DFT results

Crystal & Space group & Method & Result & experimental value \\
\hline
trigonal ordered Ta$_{0.75}$Nb$_{0.25}$S$_{2}$ & P$\bar{3}$m1, trigonal & rVV10 & elastic constant C33 52.11 GPa; elastic constant C44 13.85 GPa; highest zone-centre vibration of the computed cell 359.0 cm⁻¹; energy of mixing from TaS2 and NbS2 in the P-3m1 structure -2.417 meV/atom; Poisson's ratio (Hill average) 0.238 & - \\
tetragonal WHfTe$_{8}$ & P422, tetragonal & DFT-PBE & elastic constant C33 80.48 GPa; elastic constant C44 12.17 GPa & - \\
rhombohedral Sc$_{4}$Y$_{3}$N$_{7}$ & R3m, rhombohedral & DFT-PBEsol & elastic constant C33 389.1 GPa; elastic constant C44 143.9 GPa; Poisson's ratio (Hill average) 0.203 & - \\
tetragonal YCaAsS & P4/mmm, tetragonal & DFT-PBEsol & elastic constant C33 162.7 GPa; elastic constant C44 38.64 GPa & - \\
rhombohedral Ge$_{13}$Si & R3m, rhombohedral & DFT-PBEsol & elastic constant C33 145.5 GPa; elastic constant C44 44.02 GPa; Poisson's ratio (Hill average) 0.217; Vickers hardness (empirical estimate) 7.229 GPa & - \\
trigonal SnGe$_{2}$Se$_{2}$Te & P3m1, trigonal & DFT-PBE & elastic constant C33 34.87 GPa; elastic constant C44 23.53 GPa; Poisson's ratio (Hill average) 0.235; longitudinal speed of sound in a polycrystal 3.295 km/s; transverse speed of sound in a polycrystal 1.940 km/s; elastic Debye temperature 214.4 K & - \\
Pb6S5Se & P-3m1 & DFT-PBEsol & elastic constant C33 84.62 GPa; elastic constant C44 50.20 GPa; Poisson's ratio (Hill average) 0.267; longitudinal speed of sound in a polycrystal 3.605 km/s; transverse speed of sound in a polycrystal 2.033 km/s; elastic Debye temperature 226.9 K & - \\
tetragonal SnHfSi$_{2}$O$_{8}$ & I$\bar{4}$m2, tetragonal & DFT-PBEsol & elastic constant C33 463.1 GPa; elastic constant C44 98.86 GPa; Poisson's ratio (Hill average) 0.300; longitudinal speed of sound in a polycrystal 7.507 km/s; transverse speed of sound in a polycrystal 4.009 km/s; elastic Debye temperature 604.6 K & - \\
hexagonal ordered Hf$_{0.5}$Zr$_{0.5}$N & P$\bar{6}$m2, hexagonal & DFT-PBE & elastic constant C33 529.0 GPa; elastic constant C44 112.0 GPa; Poisson's ratio (Hill average) 0.253; longitudinal speed of sound in a polycrystal 6.629 km/s; transverse speed of sound in a polycrystal 3.813 km/s; elastic Debye temperature 552.0 K & - \\
tetragonal AlFeCo$_{2}$ & P4/mmm, tetragonal & DFT-PBE & elastic constant C33 276.6 GPa; elastic constant C44 138.2 GPa; largest spin moment on one atom 2.818 μB & CoFe0.5Al0.5 (Pm-3m): ordered moment 2.68 μB (film, 10 nm, for Fe, 300 K, XMCD sum rules) \\
trigonal Al$_{3}$CuNi & P3m1, trigonal & DFT-PBEsol & elastic constant C33 292.3 GPa; elastic constant C44 86.82 GPa & - \\
trigonal TaSiC$_{2}$ & P3m1, trigonal & DFT-PBEsol & elastic constant C33 394.0 GPa; elastic constant C44 68.91 GPa; Poisson's ratio (Hill average) 0.292 & - \\
tetragonal TlCsClI & P4mm, tetragonal & DFT-PBEsol & elastic constant C33 17.97 GPa; elastic constant C44 0.91 GPa; Poisson's ratio (Hill average) 0.345 & - \\
rhombohedral CdPbSeTe & R3m, rhombohedral & DFT-PBEsol & elastic constant C33 75.72 GPa; elastic constant C44 26.89 GPa; Poisson's ratio (Hill average) 0.327 & - \\
hexagonal TlLaMg & P$\bar{6}$2m, hexagonal & DFT-PBE & elastic constant C33 81.91 GPa; elastic constant C44 41.81 GPa & - \\
In4Al4P4Sb3As & R3m & DFT-PBE & elastic constant C33 109.0 GPa; elastic constant C44 26.36 GPa; highest zone-centre vibration of the computed cell 405.4 cm⁻¹ & - \\
HfZr3Nb2N6 & P-6m2 & DFT-PBEsol & elastic constant C33 569.2 GPa; elastic constant C44 138.1 GPa; Poisson's ratio (Hill average) 0.260 & - \\
tetragonal ordered Sc$_{0.5}$In$_{0.5}$N & P4/mmm, tetragonal & DFT (r2SCAN) & elastic constant C33 316.1 GPa; elastic constant C44 142.0 GPa; Poisson's ratio (Hill average) 0.237; longitudinal speed of sound in a polycrystal 7.533 km/s; transverse speed of sound in a polycrystal 4.424 km/s; elastic Debye temperature 636.9 K & - \\
trigonal RuVTiC & P$\bar{3}$m1, trigonal & DFT (r2SCAN) & elastic constant C33 452.2 GPa; elastic constant C44 23.37 GPa & - \\
TiCuAl3 & P3m1 & DFT-PBEsol & elastic constant C33 199.4 GPa; elastic constant C44 48.32 GPa; Poisson's ratio (Hill average) 0.290; longitudinal speed of sound in a polycrystal 6.514 km/s; transverse speed of sound in a polycrystal 3.545 km/s; elastic Debye temperature 464.8 K & - \\
In4SeS3 & R3m & PBE+D3(BJ) & elastic constant C33 35.01 GPa; elastic constant C44 10.87 GPa; highest zone-centre vibration of the computed cell 279.1 cm⁻¹; Poisson's ratio (Hill average) 0.269 & - \\
trigonal VSiC$_{2}$ & P3m1, trigonal & DFT-PBEsol & elastic constant C33 371.1 GPa; elastic constant C44 62.88 GPa & - \\
trigonal GeSi$_{4}$C & P3m1, trigonal & DFT-PBEsol & elastic constant C33 248.2 GPa; elastic constant C44 54.36 GPa; Poisson's ratio (Hill average) 0.275; Vickers hardness (empirical estimate) 7.728 GPa; longitudinal speed of sound in a polycrystal 7.158 km/s; transverse speed of sound in a polycrystal 3.987 km/s & - \\
NbWAl6 & P4/mmm & DFT-PBEsol & elastic constant C33 285.4 GPa; elastic constant C44 107.2 GPa; Poisson's ratio (Hill average) 0.238 & - \\